Calculated properties

| Formula | Space group | System | lab value | Functional | Remark | Volume [Å³/atom] |
|---|---|---|---|---|---|---|
| ordered TiPtGe<sub>0.5</sub>Si<sub>0.5</sub> | Pmn2<sub>1</sub> | uniaxial strain ∥ [010]: +0.5% | - | r2SCAN | - | 15.2 |
| BAlP<sub>2</sub> | R3m | - | - | PET-MAD-S 1.6 (machine-learned potential) | - | 15.9 |
| VTa<sub>2</sub>N<sub>3</sub> | P-6 | under biaxial strain of -2.25% in the (0001) plane | - | LAK | - | 10.6 |
| NbTa3Si4 | Pmmm | at 5 GPa | - | r2SCAN | - | 15.3 |
| rock salt VC | Fm-3m | - | volume = 9.14 Å³/atom (diffraction) | PBE | - | 9.0 |
| sc As | - | - | As (R-3m): volume = 21.52 Å³/atom (299 K, diffraction) | AM05 | - | 19.4 |
| Pb3TiZr2O9 | Cmmm | at 12 GPa | - | LDA | - | 12.4 |
| Dy₂FeCo₂Ga₉ | Cmcm | - | - | PBE | - | 15.9 |
| Pb2FeNbO6 | P4/mmm | - | - | PBEsol | doubtful | 12.4 |
| TiSiO<sub>4</sub> | P2 | under biaxial strain of +3% in the (010) plane | - | MACE-MPA-0 (machine-learned potential) | - | 17.0 |
| Rb<sub>2</sub>HCl | P4/mbm | - | - | PBE | - | 29.8 |
| GaB5P3As3 | P3m1 | - | - | PBEsol | - | 13.8 |
| CoPd3GeSi3 | Pm | -1% biaxial strain in the (001) plane | - | PBE | - | 14.5 |
| MnLuGe<sub>2</sub> | Cmmm | - | - | PBE | - | 16.9 |
| PbGeO<sub>2</sub> | Cmc2<sub>1</sub> | - | - | PBEsol | - | 16.5 |
| CrSrOF<sub>4</sub> | Fdd2 | - | - | PBE+U | - | 13.8 |
| 4H-ZnS | P63mc | - | volume = 19.81 Å³/atom (4-layer polytype, diffraction) | PBE | - | 20.2 |
| Nb3TaCN2 | I4mm | at 6 GPa | - | PBE | - | 12.0 |
| ordered Sn<sub>0.25</sub>Ge<sub>0.5</sub>Si<sub>0.25</sub>O<sub>2</sub> | Cmm2 | - | - | LDA | - | 9.6 |
| CuInCl4 | R-3m | - | - | PBEsol | - | 22.0 |
| Cu<sub>2</sub>NiCo | R-3m | - | - | EAM (force field) | - | 11.4 |
| Y4AsO4Cl | P2/m | +1% uniaxial strain along [010] | - | PBE | - | 17.4 |
| AgCoCa<sub>2</sub> | P4/mmm | under biaxial strain of -1% in the (001) plane | - | MACE-MPA-0 (machine-learned potential) | - | 22.7 |
| Ba2BiTaO6 | R-3 | - | - | PBEsol | - | 15.7 |